Simulation summary

When rhombohedral As1 F6 Li1 (space group R-3) is calculated with PBEsol, the cell volume per atom is 14 A^3/atom. When Cs4ZnCl6 (space group Im-3m) (at 4.5 GPa) is calculated with PBE, the cell volume per atom is 34 A^3/atom. When trigonal Cd1 Mg3 S3 Te1 (space group P3m1) ((0001)-plane biaxial strain: +1%) is calculated with r2SCAN, the cell volume per atom is 26 A^3/atom. We ran rSCAN on SnSiC2 (space group P3m1) and found that its cell volume per atom is 13 A^3/atom. When In2TeS (space group Ima2) is calculated with PBEsol, the cell volume per atom is 28 A^3/atom. Measurements on unstrained LiBiO2 (Ibam) find a volume of 14.51 Å³/atom (diffraction). When LiBiO2 (space group P4mm) (+3% biaxial strain in the (100) plane) is calculated with r2SCAN+D4, the cell volume per atom is 14 A^3/atom. When rhombohedral B2 Ca1 O6 Pt1 (space group R-3) ((10-10)-plane biaxial strain: +1.5%) is calculated with SCAN, the cell volume per atom is 11 A^3/atom. When Si (Fd-3m) is measured, the volume is 20.02 Å³/atom (298 K, diffraction). When diamond cubic Si (space group Fd-3m) is calculated with LDA, the cell volume per atom is 20 A^3/atom. When tetragonal Co8 Mo1 Nb2 Ti1 (space group P-4m2) ((100)-plane biaxial strain: -1%) is calculated with PBE, the cell volume per atom is 12 A^3/atom. We ran rev-vdW-DF2 on anti-Ruddlesden-Popper Ca4P2O ((110)-plane biaxial strain: +1.5%) and found that its cell volume per atom is 22 A^3/atom. In experiments on AuSn (P63/mmc), the volume is 22.35 Å³/atom (diffraction). We ran r2SCAN on NiAs-type AuSn and found that its cell volume per atom is 23 A^3/atom. We ran GFN1-xTB (tight binding) on rhombohedral Al1 In4 P5 (space group R3m) and found that its cell volume per atom is 25 A^3/atom. We ran SevenNet-0 (machine-learned potential) on rhombohedral Mg2 O6 Ti1 Zr1 (space group R3) and found that its cell volume per atom is 11 A^3/atom. We ran r2SCAN on YLuTa2O8 (space group C2) (+2.4% biaxial strain in the (001) plane) and found that its cell volume per atom is 12 A^3/atom. We ran MEAM (force field) on L10 NiPt (space group P4/mmm) and found that its cell volume per atom is 13 A^3/atom. When tetragonal Ag1 La1 Sb2 (space group P4/nmm) is calculated with PBEsol, the cell volume per atom is 26 A^3/atom.